Calculated properties

Compound & Symmetry & System & observed & Functional & Remark & Calculated electronic band gap [eV] \\
\hline
MgIn2Se2Te2 & C2 & - & - & PBE0-1/3 & - & 3.13 \\
Ca2CuO3 & Immm & - & band gap 1.7 eV (electron spectroscopy) & HSEsol & - & 0.00 \\
Zn₃BeSeS₃ & R3m, #160 & - & - & hybrid DFT (HSE06) & - & 3.48 \\
Mn2PtPd & Pmmm & - & - & BLYP & not the ground state & 0.00 \\
HfGaAl & P4/nmm & (001) surface, 14.0 Å film & - & hybrid DFT (HSE06) & - & 0.00 \\
Au₂BaF₁₂ & P4̄m2, #115 & - & - & HSE06+D3 & - & 4.12 \\
HfWN & P3m1 & (11-20) surface, 7.8 Å film & - & HSE12s+SOC & - & 0.00 \\
TaB2 & I41/amd & (110) surface, 11.2 Å film & bulk TaB2 (P6/mmm): band gap 0 eV (metallic, no gap) & DFT (PBEsol) & - & 0.00 \\
Cd4IBr7 & Pm & - & - & HSE06+D3 & - & 3.26 \\
Ni10HgAu & C2/m & - & - & DFT (r2SCAN) & - & 0.00 \\
Cu₂Co₅ & Immm, #71 & (1 0 0) face, 6.2 Å thin film & - & AM05 & - & 0.00 \\
ordered MgZr₀.₅Ti₀.₅O₃ & P2₁/c, #14 & - & - & hybrid DFT (HSE06) & - & 4.59 \\
Sn₂Ir₂Ba & Fddd, #70 & (0 1 0) face, 5.8 Å thin film & - & r2SCAN+D3(BJ) & - & 0.00 \\
Al₂Zn₂Au₅ & C2/m, #12 & (0 0 1) face, 10.4 Å thin film & - & hybrid DFT (HSE06) & - & 0.00 \\
Hf4AuZnC2 & P-6m2 & (11-20) surface, 8.1 Å film & - & hybrid DFT (HSE06) & - & 0.00 \\
GaInNAs & P3m1, #156 & - & - & DFT (r2SCAN) & - & 0.00 \\
Zr₆N₅ & C2/m, #12 & (1 1 0) face, 4.6 Å thin film & - & hybrid DFT (HSE06) & - & 0.00 \\
LiGaSe2 & I-42d & - & band gap 3.3 eV (powder, diffuse reflectance) & hybrid DFT (HSE06) & - & 3.22 \\
In5PAs4 & Imm2 & (100) surface, 4.3 Å film & - & hybrid DFT (HSE06) & - & 2.27 \\
Cu₈Au₂Ge & - & (100) slab, ~13 Å thick, indexed on the ordered crystal's axes & - & DFT-LDA & - & 0.00 \\
Ta2Ru & Fmmm & - & - & hybrid DFT (HSE06) & - & 0.00 \\
AlAgO₂ & - & (100) slab, thickness ≈ 11 Å, Cu substituted for the outermost Ag & - & HSE12+SOC & - & 1.91 \\
Zn₆RuCa₂ & P3̄m1, #164 & (0001) face, 17.4 Å thin film & - & r2SCAN+SOC & - & 0.00 \\
Ta2W & - & (001) film, about 10 Å thick, with V for the outermost Ta & - & HSEsol & - & 0.00 \\